Simulation summary

orthorhombic FeYBC in Pmc21, orthorhombic (double counting: fixed, bands: r2scan, kelvin: 600) was studied in r2SCAN+DMFT at 600 K with a fixed double counting, where its smaller of the magnetic-ion shares of the valence and conduction band edge states in DMFT, taken as 0 when no gap exists or a wide band sets it equals 0.00 %.
triclinic WFeMn2O6 in P1, triclinic was studied in r2SCAN+U+rVV10, where its compression modulus equals 156 GPa.
Within r2SCAN+rVV10, tetragonal Nb2RhO7 in P42/mnm, tetragonal is found to have a volume of 12 Å³/atom.
Within r2SCAN+rVV10, orthorhombic MgGe2Se5 in P2221, orthorhombic is found to have a D_calc of 4.36 g/cm³, an energy relative to competing phases of 25 meV/atom and a crystal binding energy relative to isolated atoms of 3.51 eV/atom.
BaVC in P4/nmm was studied in DFT (r2SCAN) (remark: the magnetic order is undecided), where its total magnetic moment per atom equals 0.0 μ_B/atom.
VO2(M1) in P21/c, monoclinic was studied in r2SCAN+U, where its largest local moment equals 0.82 μB, its μ0M equals 0.39 T and its ferromagnetic stabilization energy relative to the lowest competing magnetic order equals 17.5 meV per magnetic atom.
Within DFT (r2SCAN), rhombohedral Bi4Sn3Sr3 in R-3m, rhombohedral (no spin) is found to have a theoretical energy gap of 0.0 eV.
Within DFT (r2SCAN), hexagonal Al3Ni2Y in P6/mmm, hexagonal is found to have a theoretical energy gap of 0.0 eV.
Within DFT (r2SCAN), fergusonite NbYO4 in C2/c, monoclinic is found to have a D_calc of 5.53 g/cm³, an energy relative to competing phases of -113 meV/atom and a crystal binding energy relative to isolated atoms of 7.12 eV/atom. In experiments on it, the density is 5.52 g/cm³.
Within DFT (r2SCAN), V2Pd3Au in Cm is found to have a total magnetic moment per atom of 0.0 μ_B/atom.
triclinic NbSc2LaS6 in P-1, triclinic (no spin) was studied in r2SCAN+rVV10, where its volume equals 21 Å³/atom.
rhombohedral Ru4Mn in R-3m, rhombohedral was studied in DFT (r2SCAN), where its compression modulus equals 260 GPa.
orthorhombic HgAu2As2 in Cmcm, orthorhombic was studied in r2SCAN+rVV10, where its theoretical energy gap equals 0.5 eV.
Within r2SCAN+rVV10, triclinic Ga2GeTe4 in P1, triclinic is found to have a volume of 30 Å³/atom.
tetragonal Au4O5Te in I-4m2, tetragonal was studied in DFT (r2SCAN), where its total magnetic moment per atom equals 0.0 μ_B/atom.
tetragonal Pd5CoVTe2 in I4mm, tetragonal was studied in DFT (r2SCAN), where its largest local moment equals 1.94 μB, its μ0M equals 0.00 T and its absolute DOS spin polarization at EF equals 58 %.
Within hybrid DFT (HSE06), rhombohedral Pb4Sr12Po3Te13 in R3m, rhombohedral is found to have a theoretical energy gap of 1.7 eV.
Na2HgSn in P63/mmc was studied in r2SCAN+rVV10, where its D_calc equals 5.72 g/cm³, its energy relative to competing phases equals -22 meV/atom, its crystal binding energy relative to isolated atoms equals 1.90 eV/atom and its DOS(EF) equals 0.08 per eV per atom.
sinhalite (AlMgBO4) was studied in DFT (r2SCAN), where its D_calc equals 3.46 g/cm³, its energy relative to competing phases equals -12 meV/atom and its crystal binding energy relative to isolated atoms equals 6.29 eV/atom. Experimentally, AlMgBO4 (Pnma) has a density of 3.48 g/cm³ (sinhalite, single crystal).
Within DFT (r2SCAN), the (101) facet of tetragonal VK3O4 in I-42m, tetragonal (another cut) (remark: perhaps lowered by a distortion) is found to have a surface energy per unit area of 0.6 J m⁻².
Within DFT (r2SCAN), tetragonal CaLi4F6 in P4/mmm, tetragonal is found to have a modulus of elasticity in shear of 46 GPa and an E of 113 GPa.
Within r2SCAN+rVV10, monoclinic TiMg3Se5 in C2/c, monoclinic is found to have a volume of 21 Å³/atom.
The (100) facet of tetragonal InMg in I41/a, tetragonal was studied in DFT (r2SCAN), where its surface energy per unit area equals 0.5 J m⁻².
Within DFT (r2SCAN), tetragonal NiKO2 in I-42d, tetragonal is found to have a D_calc of 3.66 g/cm³ and a crystal binding energy relative to isolated atoms of 4.07 eV/atom.
rhombohedral MgSi3S2 in R-3m, rhombohedral was studied in DFT (r2SCAN), where its formation enthalpy equals -0.7 eV/atom.
Within DFT (r2SCAN), monoclinic WFeBa3N5 in C2/c, monoclinic is found to have a largest local moment of 3.07 μB, a μ0M of 0.00 T and a ferromagnetic stabilization energy relative to the lowest competing magnetic order of -399 meV per magnetic atom.
Within SCAN, monoclinic NbBiO4 in C2, monoclinic is found to have a theoretical minimum direct band gap of 3.64 eV and a theoretical Eg^SOC of 3.17 eV. In experiments on NbBiO4 (phase not stated), the band gap is 2.6 eV. In experiments on NbBiO4 (P-1), the optical gap is 3.36 eV (at an unstated temperature, by diffuse reflectance, on a polycrystal).
trigonal Pt2CoTe4 in P-3m1, trigonal was studied in r2SCAN+rVV10, where its volume equals 24 Å³/atom.
The (111) facet of A15 AlNb3 was studied in DFT (PBEsol), where its work function Φ equals 3.9 eV.
Within DFT (r2SCAN), rhombohedral Ni13Li11O32 in R32, rhombohedral is found to have a theoretical energy gap of 0.0 eV.
orthorhombic Ga5Ca4As in Amm2, orthorhombic was studied in DFT (r2SCAN), where its formation enthalpy equals -0.7 eV/atom.
monoclinic ordered In0.5Ga1.5S3 in Pc, monoclinic was studied in r2SCAN+rVV10, where its formation enthalpy equals -0.8 eV/atom.